Calculated properties

We ran LDA on ordered Hf0.5Zr0.5TaS4 (space group P2/m, #10) and found that its DOS within ~0.4 eV of E_F is 0.330 states/eV per atom. We ran LDA on cubic Ti2C (-2% equibiaxial strain in (001)) and found that its DOS within ~0.4 eV of E_F is 0.556 states/eV per atom. We ran optB86b-vdW on Sb2PI (space group P3m1, #156) (at 6 gigapascals) and found that its DOS within ~0.4 eV of E_F is 0.389 states/eV per atom. When In4B2N3P3 (space group P3m1, #156) is calculated with LDA, the DOS within ~0.4 eV of E_F is 0.195 states/eV per atom. We ran PBE on Ni7Al2Ga2 (space group P-6m2) (on the lattice of Ni7Al2Si2) and found that its DOS within ~0.4 eV of E_F is 0.584 states/eV per atom. We ran PBEsol on ordered ReSe0.25Te1.75 (space group P3m1, #156) and found that its DOS within ~0.4 eV of E_F is 0.822 states/eV per atom. We ran PBEsol on TaW3C2 (space group P63/mmc, #194) (-2.25% equibiaxial strain in (10-10)) and found that its DOS within ~0.4 eV of E_F is 0.667 states/eV per atom, its strain energy E_s is 17.40 meV per atom and its ⟨σ_∥⟩ (tension positive) is -8.944 GPa. When Ge4Si5C3 (space group P3m1, #156) is calculated with PBE (remark: doubtful), the DOS within ~0.4 eV of E_F is 0.139 states/eV per atom. When ScNb2VB4 (space group P1, #1) (P1 ordering, 59% unlike pairs) is calculated with r2SCAN+rVV10, the DOS within ~0.4 eV of E_F is 0.390 states/eV per atom and the energy relative to the Amm2 ordering is -17.35 meV per atom. We ran PBE on V2TaMoO8 (space group Cmmm, #65) and found that its DOS within ~0.4 eV of E_F is 0.477 states/eV per atom, its spin polarisation in the vicinity of the Fermi level is 73.69 % and its max. atomic spin moment m_s is 1.524 μ_B. We ran PW91 on Fe (space group I4/mmm, #139) and found that its DOS within ~0.4 eV of E_F is 1.256 states/eV per atom and its max. atomic spin moment m_s is 1.541 μ_B. Experimentally, Fe (fcc, Fm-3m) has an ordered moment of 0.7 μB (for Fe, metastable fcc phase). When CoGe2 (space group Cmce, #64) is calculated with LDA, the DOS within ~0.4 eV of E_F is 0.420 states/eV per atom. When La3TiAl2O9 (space group P4/mmm) is calculated with RPBE, the DOS within ~0.4 eV of E_F is 0.191 states/eV per atom, the spin polarisation in the vicinity of the Fermi level is 34.52 % and the max. atomic spin moment m_s is 0.394 μ_B. When AuF2 (space group Pbca, #61) is calculated with LDA (remark: doubtful), the DOS within ~0.4 eV of E_F is 0.469 states/eV per atom and the ω_max(Γ) of the simulation cell is 492.2 1/cm. We ran AM05 on Hf6C5 (space group C2/m) (+1.6% biaxial strain in the (001) plane) and found that its DOS within ~0.4 eV of E_F is 0.237 states/eV per atom. We ran LDA on MoTe2 (space group Pa-3, #205) and found that its DOS within ~0.4 eV of E_F is 0.961 states/eV per atom, its spin polarisation in the vicinity of the Fermi level is -22.57 % and its max. atomic spin moment m_s is 1.316 μ_B. We ran PBEsol on CoPtSi4 (space group R-3m, #166) (lattice fixed to that of CoNiSi4) and found that its DOS within ~0.4 eV of E_F is 0.172 states/eV per atom. We ran SCAN on Si5C7 (space group Amm2, #38) (at 1 gigapascals) and found that its DOS within ~0.4 eV of E_F is 0.230 states/eV per atom. When VSi (space group F-43m) is calculated with r2SCAN, the DOS within ~0.4 eV of E_F is 1.176 states/eV per atom, the spin polarisation in the vicinity of the Fermi level is 69.38 %, the max. atomic spin moment m_s is 1.004 μ_B and the structural energy difference relative to the Cmmm form is 1340 meV per atom. We ran PBE on RuCo2NiSi8 (space group C2/m, #12) (at 9 gigapascals) and found that its DOS within ~0.4 eV of E_F is 0.337 states/eV per atom. When Co10Pd5Ni (space group Pm, #6) is calculated with r2SCAN+rVV10, the DOS within ~0.4 eV of E_F is 0.730 states/eV per atom, the spin polarisation in the vicinity of the Fermi level is -66.80 % and the max. atomic spin moment m_s is 2.103 μ_B. When Ti6CN5 (space group C2/m, #12) (-1% equibiaxial strain in (100)) is calculated with r2SCAN, the DOS within ~0.4 eV of E_F is 0.349 states/eV per atom, the strain energy E_s is 3.843 meV per atom and the ⟨σ_∥⟩ (tension positive) is -6.219 GPa. We ran PBE on ordered PdGe0.25Si0.75 (space group Pmc21, #26) and found that its DOS within ~0.4 eV of E_F is 0.261 states/eV per atom. When TaNb5N6 (space group Cm, #8) (+1.5% equibiaxial strain in (001)) is calculated with PBE, the DOS within ~0.4 eV of E_F is 0.207 states/eV per atom, the strain energy E_s is 8.885 meV per atom and the ⟨σ_∥⟩ (tension positive) is 9.058 GPa. When Al2NP (space group R3m, #160) (Pm ordering, 50% unlike pairs) is calculated with PBE, the DOS within ~0.4 eV of E_F is 0.086 states/eV per atom. When VGe2Sb (space group P3m1, #156) (at 6 gigapascals) is calculated with optB88-vdW, the DOS within ~0.4 eV of E_F is 0.672 states/eV per atom. When Mo3ReS8 (space group Imm2, #44) (-2% equibiaxial strain in (010)) is calculated with r2SCAN+D3(BJ), the DOS within ~0.4 eV of E_F is 0.223 states/eV per atom, the strain energy E_s is 10.80 meV per atom and the ⟨σ_∥⟩ (tension positive) is -4.933 GPa. When Sr3Ru2O5Br2 (space group I4/mmm) (-1.5% biaxial strain in the (001) plane) is calculated with PBEsol, the DOS within ~0.4 eV of E_F is 0.615 states/eV per atom, the strain energy E_s is 3.200 meV per atom and the ⟨σ_∥⟩ (tension positive) is -1.724 GPa. When CrSb2 (space group Fdd2, #43) is calculated with PBEsol, the DOS within ~0.4 eV of E_F is 0.348 states/eV per atom and the max. atomic spin moment m_s is 2.466 μ_B. Experiment gives CrSb2 (orthorhombic marcasite, Pnnm) an ordered moment of 1.9 μB (for Cr, neutron diffraction). We ran PBE on Pt2Co21B6 (space group Fm-3m) and found that its DOS within ~0.4 eV of E_F is 1.150 states/eV per atom, its spin polarisation in the vicinity of the Fermi level is -54.15 % and its max. atomic spin moment m_s is 1.682 μ_B. We ran rev-vdW-DF2 on SnPd4Te5Se5 (space group P3m1, #156) and found that its DOS within ~0.4 eV of E_F is 0.495 states/eV per atom. We ran PBEsol on La3Ga2Al2Cl (space group Cm) (+1.6% uniaxial strain along [010], other dimensions held) and found that its DOS within ~0.4 eV of E_F is 0.437 states/eV per atom, its strain energy E_s is 2.136 meV per atom and its uniaxial stress σ (positive in tension) is 1.938 GPa.